MgHfAgTl in F-43m; PBE; Fermi-level density of states 0.350 states/eV per atom; Fermi velocity averaged over the Fermi surface 5.253 10⁵ m/s; Voigt–Reuss–Hill shear modulus 31.09 GPa; Young's modulus E in the Hill approximation 82.45 GPa; elastic constant C11 107.3 GPa; elastic constant C12 64.83 GPa
KAlTe2 in I4/mcm; MACE-MPA-0 (machine-learned potential); mean atomic volume 33.8 Å³/atom
Ga4Al4Sb3As5 in Pm; MACE-MPA-0 (machine-learned potential); ΔHf -0.30 eV atom⁻¹
Sn3S4Se2 in P-3m1; MACE-MPA-0+D3(BJ) (machine-learned potential); mean atomic volume 23.6 Å³/atom
ZrSi5Ge6 in C2; PBEsol (remark: without LO-TO splitting); highest Γ-point phonon frequency 387 cm^-1
CuNiTi2O6 in R3; PBE; ΔHf -2.03 eV atom⁻¹
ZrHfSiO6 in P2; PBEsol; cell length a 5.711 angstrom; b 6.391 angstrom; cell length c 5.734 angstrom; crystal density 3.502 g/cm3; ⟨dNN⟩ 1.768 angstrom; interaxial angle β in the conventional cell 116.9 deg
Ge3Si5 in Amm2, +1% biaxial strain in the (100) plane; PBEsol; calculated bandgap energy 0.21 eV
PtCu in P4/mmm, P = 6 GPa; WC; mean density of states in a window of roughly ±0.2 eV centred on EF 0.894 states/eV per atom; Fermi velocity averaged over the Fermi surface 3.995 10⁵ m/s
Ti2TaWN4 in P3m1, +3% biaxial strain in the (0001) plane, other dimensions held; PBEsol; ⟨dNN⟩ 2.171 angstrom; shortest N–neighbor distance in the first coordination shell 2.153 angstrom; distance from nitrogen to the furthest atom in its first coordination sphere 2.267 angstrom
BN in P-6m2; LDA; mean atomic volume 8.5 Å³/atom [experimental value: BN (F-43m): volume 5.91 Å³/atom (diffraction)]
SnO2 in C222_1; vdW-DF-cx (remark: doubtful: it includes the strain energy of another functional's geometry); ΔHf -1.13 eV atom⁻¹ [experimental value: SnO2 (P42/mnm): formation enthalpy -579 kJ/mol, or -2 eV/atom (298 K)]